Formula	Symmetry	Method	Volume [Å³/atom]	experimental value
HfZrSi2O8	Amm2	PET-OMat-S+D3(BJ) (machine-learned potential)	11.1	-
delta-tungsten mononitride	-	r2SCAN	10.3	volume 10.23 Å³/atom (diffraction)